With GGA-PBEsol, we obtain for TaSb2VO10 (Amm2, No. 38) (+0.75% equibiaxial strain in (010)) a V/N of 16.1 A^3/atom.
With GGA-PBE, we obtain for Hg2PF (R3m, No. 160) an E_f of -0.48 eV/atom.
Calculations on ordered Hf0.5Zr0.5O2 (Pmmn, No. 59) with LDA yield an E_f of -3.90 eV/atom.
With r²SCAN, we obtain for Ni12HgAl3 (P4/mmm, No. 123) an electronic density of states near the Fermi level (within about 0.4 eV) of 0.734 states/eV per atom, a spin polarization near EF of -54.75 % and a highest spin magnetic moment among all atomic sites of 0.421 μB.
Calculations on yttrium(III) nitride (P-6m2, No. 187) with GGA-PBE yield an energy relative to the rock-salt phase of 472.1 meV per atom.
Experiment gives VC (Fm-3m) a volume of 9.14 Å³/atom (diffraction). With GGA-PBE, we obtain for rock-salt VC (Fm-3m) a V/N of 9.0 A^3/atom.
Calculations on RuCo3Si8 (R-3m, No. 166) with LDA yield an electronic density of states near the Fermi level (within about 0.4 eV) of 0.347 states/eV per atom.
With GGA-PBE, we obtain for Ca2TiGeO6 (R3, No. 146) (remark: without LO-TO splitting) an ω_max(Γ) of 656 cm^-1.
When Sb2Se3 (Pnma) is measured, the volume is 26.92 Å³/atom (diffraction). Calculations on rhombohedral diantimony triselenide (R-3m, No. 166) with PBE+D3(BJ) yield a V/N of 26.2 A^3/atom.
As measured, unstrained LiC (Immm) has a volume of 11.99 Å³/atom (diffraction). Calculations on LiC (Immm, No. 71) (+1% equibiaxial strain in (010)) with GGA-PBE yield a V/N of 12.1 A^3/atom.
With SevenNet-l3i5 (machine-learned potential), we obtain for Ru2IrAg (C2/m) a Voigt–Reuss–Hill shear modulus of 46.03 GPa, a Young's modulus E in the Hill approximation of 129.1 GPa, a ν_VRH of 0.402, a polycrystalline P-wave velocity of 4.486 km/s, a polycrystalline transverse sound velocity of 1.816 km/s and a Debye temperature from elastic constants of 248.6 K.
Calculations on AlCrO3 (R3c, No. 161) with PBE+U yield a highest spin magnetic moment among all atomic sites of 3.023 μB.
With LDA, we obtain for GaBP2 (P3m1, No. 156) a bulk modulus B0 of 116 GPa.
Calculations on SiGa (I-4m2) with GGA-PBEsol (remark: doubtful) yield a V/N of 16.5 A^3/atom.
Calculations on scandium orthoaluminate (Cm, No. 8) ([100] axis strained uniaxially by -1.6%) with GGA-PBEsol (remark: doubtful) yield an effective mass of electrons of 1.63 m_e.
Calculations on VSn2S2Se4 (Cm, No. 8) (+1.5% equibiaxial strain in (001)) with PBE+D3(BJ) yield a net spin moment of 0.12 μB per atom.
With GGA-PBEsol, we obtain for TiTaGe2 (Pmm2) an E_f of -0.37 eV/atom.
With GGA-PBEsol, we obtain for ordered Pd2Ge0.5Si0.5 (Pmn2_1, No. 31) a mass per unit volume of 10.10 g cm⁻³, a ⟨dNN⟩ of 2.418 Å, a lattice parameter a of 3.673 Å, a b of 6.377 Å, a c-axis length of 7.391 Å and an average Pd-site bond length (13 nearest neighbors) of 2.835 Å.
Calculations on RhCo2 (P-6m2) (+2% uniaxial strain along [0001], other dimensions held) with MACE-MPA-0 (machine-learned potential) yield a strain energy of 5.847 meV per atom and a uniaxial stress (tension positive) of 7.407 GPa.
Calculations on Pb2GeS3 (P3m1, No. 156) (with the lattice vectors of Pb2GeSe3) with GGA-PBEsol yield a calculated smallest valence-to-conduction band gap at the same k-point of 0.601 eV.
Calculations on α-Zn3P2 (P42/nmc) (-0.8% biaxial strain in the (001) plane) with GGA-PBE yield a relative change in the (001) interplanar spacing of 0.672 %.
Calculations on TaAlCo6 (P-6m2) with AM05 yield a net spin moment of 0.69 μB per atom.
With PET-OMat-S+D3(BJ) (machine-learned potential), we obtain for ordered ZnS0.5Se0.5 (P-4m2, No. 115) a relative total energy (P3m1 phase taken as zero) of -6.32 meV per atom.
With CHGNet 0.3.0 (machine-learned potential), we obtain for Fe2PBi (P-6m2, No. 187) (at 5 gigapascals) a V/N of 15.3 A^3/atom.
Calculations on ordered Mg0.5Zn0.5O (P3m1, No. 156) with LDA yield a V/N of 11.4 A^3/atom.
Calculations on TaNb3C2N2 (I4/mmm, No. 139) (-0.5% equibiaxial strain in (001)) with GGA-PBEsol yield a V/N of 10.7 A^3/atom.
With PBE+U, we obtain for Mg7Gd13Co4 (R3m) a lattice parameter a of 9.582 Å and a c-axis length of 23.69 Å.
Calculations on VMo2Mn3C4 (Amm2, No. 38) with GGA-PBE yield a net spin moment of 0.00 μB per atom.
Calculations on a sheet of ScSbSeTe2 (ε_biax = +4% in plane) with GGA-PBEsol (remark: without LO-TO splitting) yield an ω_max(Γ) of 228 cm^-1.
With GGA-PBEsol, we obtain for ordered Sn0.25Ge0.75O2 (P2, No. 3) ([001] axis strained uniaxially by +1%) a V/N of 9.9 A^3/atom.
With LDA, we obtain for CsCl-type TmCd a net spin moment of 0.61 μB per atom.
Calculations on WMoTe4 (P-6m2) (+1.2% shear strain between [1-100] and [0001]) with rev-vdW-DF2 (remark: doubtful) yield a harmonic mean of the directional hole effective masses of 1.438 m_e.